DFT results

| Formula | Symmetry | System | Functional | Remark | Result | observed |
|---|---|---|---|---|---|---|
| CaMgSeS | Amm2 | -3.6% uniaxial strain along [010], other dimensions held | DFT-PBEsol | - | energy relative to the unstrained cell 8.125 meV/atom; uniaxial stress, positive in tension -3.217 GPa | - |
| Ni2AgGa2 | P-3m1 | using the Pt2AgGa2 cell parameters | hybrid DFT (HSE06) | - | lowest optical phonon at the zone centre (negative if imaginary) 84.24 cm⁻¹ | - |
| anatase TiO2 | I41/amd | - | rigid-ion Morse (force field) | - | volume 11.4 Å³ per atom | volume 11.37 Å³/atom (298 K, diffraction) |
| InAlSe2 | I4/mcm | - | DFT (LDA) | - | elastic constant C33 97.93 GPa; elastic constant C44 26.40 GPa; highest zone-centre vibration of the computed cell 430.0 cm⁻¹; Poisson's ratio (Hill average) 0.221; longitudinal speed of sound in a polycrystal 3.809 km/s; transverse speed of sound in a polycrystal 2.280 km/s | - |
| alpha-W | - | - | DFT (r2SCAN) | - | volume 15.9 Å³ per atom | volume 15.85 Å³/atom (298 K, diffraction) |
| TlSe-type InGaSe2 | - | - | hybrid DFT (HSE06) | - | formation energy -0.57 eV per atom | - |
| InGaPSb | P3m1 | shear strain of +6.75% between the [0001] and [1-100] directions | MACE-MPA-0 (machine-learned potential) | - | energy relative to the unstrained cell 8.481 meV/atom; shear stress 1.404 GPa | - |
| BaBeSbH | P3m1 | - | DFT (r2SCAN) | - | density 5.211 g/cm³; mean distance to the nearest neighbour 2.025 Å; lattice constant a 4.368 Å; lattice constant c 5.190 Å; mean distance from the Ba site to its 3 nearest neighbours 2.612 Å | - |
| MnGaSi | I4/mmm | - | DFT (r2SCAN) | without LO-TO splitting | highest zone-center phonon frequency 480 cm⁻¹ | - |
| CuBSSe | Cc | - | DFT-PBEsol | - | hole mass (harmonic mean over directions) 0.350 m_e; shear modulus (Hill average) 58.97 GPa; Young's modulus (Hill average) 150.8 GPa; Poisson's ratio (Hill average) 0.279; longitudinal speed of sound in a polycrystal 6.145 km/s | - |
| CsCl-type ZrRu | - | - | DFT (LDA) | - | volume 16.4 Å³ per atom | volume 17.21 Å³/atom (diffraction) |
| TlCdRhCl6 | P312 | - | HISS+SOC | without LO-TO splitting | highest zone-center phonon frequency 325 cm⁻¹ | - |
| TaNbCo3Ni | R3m | - | DFT-PBEsol | - | volume 12.3 Å³ per atom | - |
| NbW4 | I4/m | - | MACE-MPA-0 (machine-learned potential) | - | lowest optical phonon at the zone centre (negative if imaginary) 144.1 cm⁻¹ | - |
| B4N3P | Pm | - | hybrid DFT (HSE06) | - | formation energy -0.58 eV per atom | - |
| YScCu2Ge2 | P3m1 | - | DFT-PBEsol | - | volume 17.1 Å³ per atom | - |
| MgZrCd | P4/nmm | - | PET-OMat-S (machine-learned potential) | without LO-TO splitting | highest zone-center phonon frequency 227 cm⁻¹ | - |
| Ti4In2CO | P-3m1 | - | PET-OMat-S (machine-learned potential) | - | bulk modulus 118 GPa | - |
| Hf2Pt2GeSn | R3m | - | MN15 | - | calculated smallest direct gap 3.055 eV | - |
| TlInS | Cmcm | -0.8% biaxial strain in the (001) plane | DFT (r2SCAN) | without LO-TO splitting | highest zone-center phonon frequency 222 cm⁻¹ | - |
| BaSr2La | P4/mmm | - | MS1 | - | density of states within about 0.2 eV of the Fermi level 1.378 states/eV per atom; mean Fermi velocity 1.847 10⁵ m/s | - |
| Al2Cu | C2/c | - | HSE12 | - | volume 14.7 Å³ per atom | Al2Cu (I4/mcm): volume 14.96 Å³/atom (diffraction) |
| HfTi2In | Pmmm | - | PBEsol+DMFT | - | largest lasting moment of a d shell in the paramagnet 0.231 μB; largest instantaneous moment of a d shell 1.660 μB; mass enhancement of the quasiparticles 1.170 | - |
| GeSnO4 | P21/c | - | rev-vdW-DF2 | doubtful: it includes the strain energy of another functional's geometry | formation energy -1.79 eV per atom | - |